First-principles data

Task: estimate the DFT-PBE result for Sr2HfTiO6 (space group Fm-3m, cubic) (biaxially strained by +1.6% in the (111) plane).
Answer: mh* (harmonic average over directions) 1.286 m0, energy relative to the unstrained structure 6.173 meV/atom and mean biaxial stress (tension positive) 4.853 GPa

Task: estimate the DFT-PBE result for Ga2PAs (space group P-4m2) (+0.5% biaxial strain in the (100) plane).
Answer: electron band mass 0.05 m0

Q: What does DFT-r2SCAN give for Y3BiO4Se2 (space group Amm2, orthorhombic) (biaxially strained by +0.5% in the (010) plane)?
A: The lattice constant a is 5.452 Å, the unit cell dimension b is 5.414 Å, the cell length c is 12.17 Å, the density is 6.452 g/cm^3, the mean nearest-neighbour distance is 2.437 Å and the min. Y–1NN distance is 2.228 Å.

Q: What does GFN1-xTB (tight binding) give for Sn7C (space group P-43m) (-4.5% biaxial strain in the (001) plane, other dimensions held)?
A: The energy relative to the unstrained structure is 48.20 meV/atom and the mean biaxial stress (tension positive) is -6.752 GPa.

Q: What does DFT-PBEsol give for In2GaAlO6 (space group P-6m2, hexagonal)?
A: The isotropic shear modulus μ (Hill approximation) is 83.02 GPa, the VRH Young's modulus is 217.6 GPa, the second-order elastic constant C11 is 288.6 GPa, the second-order elastic constant C12 is 153.1 GPa and the second-order elastic constant C13 is 135.6 GPa.

Q: What does DFT-PBEsol give for Co3Cu4Ti (space group P3m1, trigonal)?
A: The electronic density of states near the Fermi level (within about 0.2 eV) is 0.712 states/eV per atom, the spin polarisation near the Fermi level is -41.84 % and the maximum spin magnetic moment on a single atom is 1.585 μ_B.

Q: What does PBE+D3(BJ) give for Sr4As2O (space group I4/mmm, tetragonal) (+3% uniaxial strain parallel to [110])?
A: The energy relative to the unstrained structure is 5.880 meV/atom and the uniaxial stress (tension positive) is 2.310 GPa.

Task: estimate the HSE06@PBE result for α-GaPO4 (+2% (0001) biaxial strain, out-of-plane dimension fixed).
Answer: calculated energy gap 6.2 eV
Experiment gives unstrained GaPO4 (P3121) a band gap of 7.1 eV.

Task: estimate the DFT-PBEsol result for CaI2 (space group Pnnm, orthorhombic) (+0.8% uniaxial strain parallel to [010]).
Answer: longest center-to-vertex distance in the I coordination polyhedron 3.131 Å and mean transverse strain ε_trans -0.326 %

Task: estimate the PET-MAD-S 1.6 (machine-learned potential) result for ordered Ga1.5Al0.5O3 (space group Cm, monoclinic) (uniaxially strained by +2% along [010], zero transverse strain).
Answer: energy relative to the unstrained structure 4.284 meV/atom and uniaxial stress (tension positive) 6.664 GPa

Q: What does PBE+SOC give for SnHgSeTe (space group Pmm2, orthorhombic) (+4.5% uniaxial strain parallel to [010]) (remark: doubtful)?
A: The energy relative to the unstrained structure is 13.99 meV/atom.

Q: What does rev-vdW-DF2 give for TiMoTe4 (space group P-6m2, hexagonal) (biaxially strained by +3% in the (0001) plane)?
A: The electronic density of states near the Fermi level (within about 0.2 eV) is 0.319 states/eV per atom and the mean biaxial stress (tension positive) is 3.390 GPa.

Q: What does HSE06@PBE give for Mg2CdZnTe4 (space group Pm, monoclinic) (Pm ordering, 46% unlike pairs)?
A: The calculated energy gap is 2.1 eV.

Q: What does DFT-PBEsol give for ordered In0.6Al0.4As (space group R3m, rhombohedral) (+2% (0001) biaxial strain, out-of-plane dimension fixed)?
A: The energy relative to the unstrained structure is 9.115 meV/atom and the mean biaxial stress (tension positive) is 2.694 GPa.

Task: estimate the DFT (LDA) result for B2 VFe (in the VRu lattice).
Answer: electronic density of states near the Fermi level (within about 0.2 eV) 1.348 states/eV per atom, mean Fermi velocity ⟨vF⟩ 2.745 10⁵ m/s, spin polarisation near the Fermi level 58.50 %, isotropic shear modulus μ (Hill approximation) 45.67 GPa, VRH Young's modulus 120.8 GPa and second-order elastic constant C11 172.4 GPa
Experimentally, unstrained VFe (Pm-3m) has a shear modulus of 65.6 GPa (ultrasonic pulse-echo).

Task: estimate the vdW-DF-cx result for SnZr5N8 (space group F-43m, cubic).
Answer: electron band mass 0.48 m0

Q: What does revPBE give for a nanosheet of VOBr (in-plane strain: +4%, biaxial)?
A: The electronic density of states near the Fermi level (within about 0.2 eV) is 0.817 states/eV per atom, the spin polarisation near the Fermi level is 100 %, the maximum spin magnetic moment on a single atom is 1.983 μ_B, the energy relative to the unstrained structure is 24.12 meV/atom and the average in-plane stress σ2D (+ tensile, − compressive) is 4.460 N/m.

Q: What does SevenNet-l3i5 (machine-learned potential) give for Sn4PbGe3 (space group P3m1, trigonal)?
A: The isotropic shear modulus μ (Hill approximation) is 10.51 GPa, the VRH Young's modulus is 29.31 GPa, the second-order elastic constant C11 is 58.74 GPa, the second-order elastic constant C12 is 36.10 GPa, the second-order elastic constant C13 is 40.46 GPa and the second-order elastic constant C33 is 70.14 GPa.

Task: estimate the DFT (LDA) result for tetragonal PbTiO3 (biaxially strained by +0.8% in the (001) plane).
Answer: cell volume per atom 12 Å3/atom
When unstrained PbTiO3 (P4mm) is measured, the volume is 12.62 Å³/atom (298 K, diffraction).

Task: estimate the DFT-PBEsol result for ordered CdTe0.5Se0.5 (space group P-4m2, tetragonal) (biaxially strained by -2.4% in the (110) plane).
Answer: mh* (harmonic average over directions) 0.115 m0, energy relative to the unstrained structure 5.287 meV/atom and mean biaxial stress (tension positive) -1.069 GPa

Task: estimate the DFT-PBEsol result for TaMoSe4 (space group P-6m2, hexagonal).
Answer: electronic density of states near the Fermi level (within about 0.2 eV) 0.447 states/eV per atom

Q: What does PET-MAD-S 1.6 (machine-learned potential) give for In4Al2P5As (space group Pmm2, orthorhombic)?
A: The bulk modulus is 68 GPa.

Task: estimate the DFT (LDA) result for InGa5P3As3 (space group Cm, monoclinic) (biaxially strained by -0.75% in the (001) plane).
Answer: calculated energy gap 0.6 eV

Q: What does PET-MAD-S 1.6 (machine-learned potential) give for ordered Mg0.5Zn0.5O (space group P-3m1, trigonal) (uniaxially strained by +2.4% along [11-20], zero transverse strain)?
A: The lowest optical phonon frequency at Γ (imaginary shown as negative) is 79.49 cm-1.

Q: What does DFT-PBEsol give for ThGeSe (space group I4/mmm, tetragonal) (+2.4% uniaxial strain parallel to [100])?
A: The energy relative to the unstrained structure is 5.066 meV/atom and the uniaxial stress (tension positive) is 2.952 GPa.

Q: What does DFT-PBE give for FeCoNi2 (space group Pmm2, orthorhombic)?
A: The lattice constant a is 2.502 Å, the unit cell dimension b is 3.518 Å, the cell length c is 5.076 Å, the density is 8.628 g/cm^3, the mean nearest-neighbour distance is 2.483 Å and the min. Ni–1NN distance is 2.473 Å.

Task: estimate the DFT-PBE result for SnCSi2O8 (space group C2, monoclinic) (-2.25% (001) biaxial strain, out-of-plane dimension fixed).
Answer: electron band mass 0.64 m0

Q: What does DFT (LDA) give for InGaAl2N4 (space group P3m1, trigonal) (+0.5% uniaxial strain parallel to [1-100])?
A: The calculated direct gap Eg,dir is 1.402 eV.

Task: estimate the HSE06@PBE result for CaSrHf2O6 (space group P4/mmm, tetragonal) (under 2.5 GPa).
Answer: calculated direct gap Eg,dir 5.920 eV

Task: estimate the DFT (LDA) result for Mn2NiCu (space group R3m, rhombohedral).
Answer: calculated energy gap 0.0 eV

Task: estimate the BLYP result for Co3NiGe4 (space group R3) (+1.6% biaxial strain in the (0001) plane).
Answer: cell volume per atom 14 Å3/atom

Task: estimate the DFT-PBE result for In5BSbPAs4 (space group Pm).
Answer: cell volume per atom 27 Å3/atom